Computed values

crystal & symmetry & system & theory & remark & volume per atom [Å³ per atom] & measured \\
\hline
Y2Cs2S3O & Pm, monoclinic & - & DFT-r2SCAN & - & 26.9 & - \\
Al3AsSb2 & I-4m2, tetragonal & - & DFT-r2SCAN & - & 27.2 & - \\
TiWO4 & C2/m, monoclinic & (001) in-plane biaxial strain of -0.5% & DFT-PBE & - & 11.8 & - \\
cubic perovskite ZrCdO3 & - & - & DFT-r2SCAN & - & 13.8 & - \\
In7N2P3As2 & Cm & -1% biaxial strain in the (010) plane & DFT-PBEsol & - & 22.4 & - \\
AgPtZr2 & P4/mmm, tetragonal & - & DFT-PBEsol & - & 18.8 & - \\
MnZn3 & Pm-3m & - & DFT-PBE & not the ground state & 13.8 & volume 14.38 Å³/atom (diffraction) \\
TiBaO3 & C2221, orthorhombic & (001) in-plane biaxial strain of +0.8% & rigid-ion Morse (force field) & doubtful & 13.5 & unstrained TiBaO3 (R3m): volume 12.84 Å³/atom (diffraction) \\
FeRuBi2O6 & R3, rhombohedral & - & PET-OMat-S (machine-learned potential) & - & 13.2 & - \\
In6PAs4Sb & R3, rhombohedral & - & DFT-PBE & - & 30.1 & - \\
ordered In0.5Ga0.5P & P3m1, trigonal & (0001) in-plane biaxial strain of +2.4% & DFT-r2SCAN & - & 23.8 & - \\
ZnSnO2 & P4mm & - & DFT (LDA) & - & 14.6 & - \\
FeSb & P63/mmc, hexagonal & - & DFT-PBEsol & doubtful & 16.4 & - \\
Ti2SrBaO6 & P4/mmm, tetragonal & (001) in-plane biaxial strain of -1.5% & DFT-PBE & - & 12.4 & - \\
ordered Zr0.2Ti0.8N & I4/m, tetragonal & (001) in-plane biaxial strain of +1% & GFN1-xTB (tight binding) & - & 9.5 & - \\
Bi2Fe2LiNa & P4mm, tetragonal & - & DFT-PBEsol & - & 21.4 & - \\
AlIn2As3 & P3m1, trigonal & under uniaxial strain of -1.2% in the [11-20] direction & MACE-MPA-0 (machine-learned potential) & - & 27.3 & - \\
Pb2O3 & P21/c, monoclinic & under uniaxial strain of +1.2% in the [100] direction & PET-MAD-S 1.6 (machine-learned potential) & - & 15.8 & unstrained Pb2O3 (P21/c): volume 15.28 Å³/atom (diffraction) \\
GaTlTe2 & R-3m, rhombohedral & - & DFT-PBE & - & 30.0 & GaTlTe2 (I4/mcm): volume 30.48 Å³/atom (diffraction) \\
CaK2H2Cl2 & P4/mmm, tetragonal & - & DFT (LDA) & - & 23.8 & - \\
4H-SiC & - & 10 GPa & DFT-PBE & - & 10.1 & SiC (R3m) at ambient pressure: volume 10.34 Å³/atom (diffraction) \\
Al2Y3 & P42/mnm, tetragonal & - & DFT-r2SCAN & - & 26.0 & - \\
CdHgSTe & Pmm2 & +2% biaxial strain in the (001) plane & PET-MAD-S 1.6 (machine-learned potential) & - & 30.6 & - \\
ordered Cd0.25Zn0.75 & Pmm2, orthorhombic & under uniaxial strain of +0.8% in the [010] direction & DFT-PBE & - & 17.3 & - \\
LuCoMnO4 & R3m & -3% biaxial strain in the (0001) plane & PET-OMat-S (machine-learned potential) & - & 12.0 & - \\
RuSe2 & Pa-3 & - & DFT-PBEsol & - & 17.2 & volume 17.42 Å³/atom (diffraction) \\
Al4P2AsSb & Pmm2 & -3% biaxial strain in the (010) plane & PBE+D3(BJ) & - & 22.0 & - \\
PdK2F6 & Fm-3m, cubic & - & DFT-r2SCAN & - & 15.2 & PdK2F6 (P-3m1): volume 14.68 Å³/atom (diffraction) \\
Hg2Cd4SeS5 & P3m1, trigonal & - & DFT (LDA) & - & 24.9 & - \\
LiAuRe2O8 & I-4 & - & DFT-PBEsol & - & 13.1 & - \\
Zn2AsBr & P3m1 & - & optB88-vdW & - & 26.6 & - \\
Al2Cu3 & C2/m, monoclinic & (001) in-plane biaxial strain of +1.5% & DFT-PBEsol & - & 12.8 & - \\